DFT results

HSE06@PBE gives wurtzite indium monophosphide (+1.6% strain applied along the [1-100] axis) a theoretical minimum direct energy gap of 1.336 eV. Experimentally, InP (P63mc) has a band gap of 1.42 eV (nanostructure, 300 K, photoluminescence). r2SCAN meta-GGA gives KCsBr2 (P-3m1) (+1.5% biaxial (0001) strain at constant perpendicular cell length) a theoretical minimum direct energy gap of 4.823 eV.